DFT results

compound, space group, system, theory, remark, result, experiment
tetragonal PtIrO4, P-421m, "(100) facet, film thickness 4.6 Å", LDA, -, work function 6.62 eV, -
marcasite ferrous disulfide, Pnnm, "(001) facet, film thickness 6.8 Å", PET-OMat-S (machine-learned potential), -, surface energy σ 1.23 J m-2, -
trigonal ZnCdTe2, P3m1, "(11-20) facet, film thickness 4.5 Å", PBE+D3(BJ), -, ionization potential 5.62 eV, -
VOCl, Pmmn, "neutral Ar interstitial, under +1.5% of biaxial strain in the (001) plane, 24-atom cell", rVV10, -, largest host-atom relaxation distance 0.850 angstrom, -
monoclinic ReTaS4, Pm, -, r2SCAN+rVV10, -, orientationally averaged effective hole mass (harmonic average) 0.728 m_0, -
monoclinic PbGeBr2I2, P2/m, -, LDA, doubtful: it includes the strain energy of another functional's geometry, enthalpy of formation -0.99 eV atom⁻¹, -
triclinic Ga7Al5C3, P1, -, PBE+D3, doubtful: it includes the strain energy of another functional's geometry, enthalpy of formation 0.30 eV atom⁻¹, -
trigonal MoSeTe, P-3m1, "two-dimensional crystal, number of layers: 2", HSE06@PBE, -, EA 4.05 eV, -
AlN, Fm-3m, "(110) surface, 17.2 Å film", LDA, -, ionization potential 4.77 eV, "AlN (P63mc): ionisation energy = 9.5 eV (air-exposed epitaxial film, unchanged after sputter and anneal, synchrotron ARUPS)"
rhombohedral Al4CuRu, R-3m, "(11-20) facet, film thickness 8.1 Å", LDA, -, mean distance to the closest neighbouring atom 2.437 angstrom; separation of the film's two opposite outermost atomic planes 6.157 angstrom; minimum distance between any two atoms 2.401 angstrom, -
orthorhombic Hf2CaO5, Cmcm, "N-for-O substitution (next to 2 Ca and 2 Hf), site fraction 1/20", HSE06@PBE, -, calculated max. energy gap near E_F 3.348 eV; calculated energy separation between the highest filled and lowest empty states 2.380 eV; cell spin magnetic moment 1 μ_B; maximum local spin moment 0.268 μ_B, -
trigonal SnSi2CGe2, P3m1, "Ga-for-Sn substitution (4-fold site), site fraction 1/6", PBEsol, -, calculated energy separation between the highest filled and lowest empty states 0.000 eV, -
tetragonal niobium monoarsenide (NbAs), I41md, -, PBE, doubtful: it includes the strain energy of another functional's geometry, enthalpy of formation -0.66 eV atom⁻¹, -
hexagonal La2Be3AsP3, P-6m2, -, AM05, -, "near-Fermi-level density of states (DOS, window half-width ≈ 0.4 eV) 0.215 states/eV per atom", -
tantalum(III) nitride (TaN), -, "(10-10) slab, thickness ≈ 8 Å", HSE06, doubtful: this k-mesh is coarse for a metal, work function 4.43 eV, -
cubic CuPd2Li, Fm-3m, "(110) facet, film thickness 4.2 Å", LDA, doubtful: it includes the strain energy of another functional's geometry, surface energy σ 1.50 J m-2, -
rhombohedral AuPd, R-3m, "neutral vacant Au site, simulation box of 32 atoms", r2SCAN, -, average outward breathing displacement of the defect's nearest neighbours -0.052 angstrom; largest host-atom relaxation distance 0.076 angstrom, -
tetragonal WGeSi, I4mm, "(110) facet, film thickness 9.2 Å", PBE, -, work function 4.22 eV, -
wurtzite indium monophosphide, P63mc, "(11-20) facet, film thickness 6.3 Å", HSE06@PBE, -, EA 3.98 eV, "InP (zincblende, F-43m): electron affinity = 4.38 eV"
W2Te3S, -, two-dimensional crystal, r2SCAN, -, EA 3.76 eV, -
tetragonal AuSrSi3, I4mm, "(100) facet, film thickness 8.8 Å", r2SCAN, doubtful, "near-Fermi-level density of states (DOS, window half-width ≈ 0.2 eV) 0.263 states/eV per atom", -
gamma-InSe, R3m, "neutral In vacancy (site 2 of 2), under -0.5% of biaxial strain in the (0001) plane, 28-atom cell", LDA, -, calculated max. energy gap near E_F 0.655 eV; calculated energy separation between the highest filled and lowest empty states 0.000 eV, "undoped InSe (γ, R3m): band gap = 1.25 eV (single crystal, 298 K, PL peak energy, exfoliated multilayer flake about 20 nm thick, photoluminescence)"
rhombohedral Ag2ReCl6, R-3, -, rev-vdW-DF2, -, total magnetic moment per atom 0.33 μB/atom, -
trigonal WHfCN, P3m1, -, PBEsol, -, lattice constant a 2.970 angstrom; lattice constant c 5.760 angstrom, -